Simulation summary

DFT-PBEsol gives SrTa2O6 (P4/mmm) a lowest zone-center optical phonon frequency (negative if imaginary) of 67.82 cm^-1.

DFT-r2SCAN gives α-SnS (Pnma) a Hill shear modulus of 17.63 GPa, a VRH Young's modulus of 42.74 GPa, a Hill-averaged Poisson ratio of 0.212, a polycrystalline P-wave velocity of 3.140 km s⁻¹ and an isotropic aggregate VS of 1.898 km s⁻¹. Experiment gives SnS (Pnma) a shear modulus of 23.1 GPa (at room temperature, from the speeds of sound, on a sintered polycrystal), a Young's modulus of 39.6 GPa (ultrasonic pulse echo), a Poisson's ratio of 0.37 (ultrasonic pulse echo), a longitudinal speed of sound of 3715 m/s (ultrasonic pulse echo) and a transverse speed of sound of 1701 m/s (ultrasonic pulse echo).

DFT-PBEsol gives HfNiPb (F-43m) a lowest zone-center optical phonon frequency (negative if imaginary) of 142.7 cm^-1, an orientation-averaged phonon thermal conductivity at 300 K of 15.66 W/mK and an average κL at 300 K (isotopically pure) of 15.79 W/mK.

PET-OMAD-S (machine-learned potential) gives ordered Mg0.6Zn0.4O (R-3m) (at 2 GPa) a volume per atom of 9.4 Å3/atom.

MS-B86bl predicts that Sc2BiSe (R-3m) has an enthalpy of formation of -1.13 eV per atom.

OFR2 predicts that CsRbSiH6 (F-43m) has a volume per atom of 15.5 Å3/atom.

DFT-PBEsol predicts that HfTiSn2 (P4/mmm) (remark: doubtful: the cell is unstable against strain in DFT) has an elastic stiffness coefficient c11 of 102.8 GPa, an elastic stiffness coefficient c12 of 137.3 GPa, an elastic stiffness coefficient c13 of 85.26 GPa, an elastic stiffness coefficient c33 of 163.6 GPa and an elastic stiffness coefficient c44 of 41.05 GPa.

DFT-r2SCAN gives NaZn2AlS4 (I-42m) (remark: without LO-TO splitting) a maximum zone-center phonon frequency (no LO-TO splitting) of 445 cm^-1.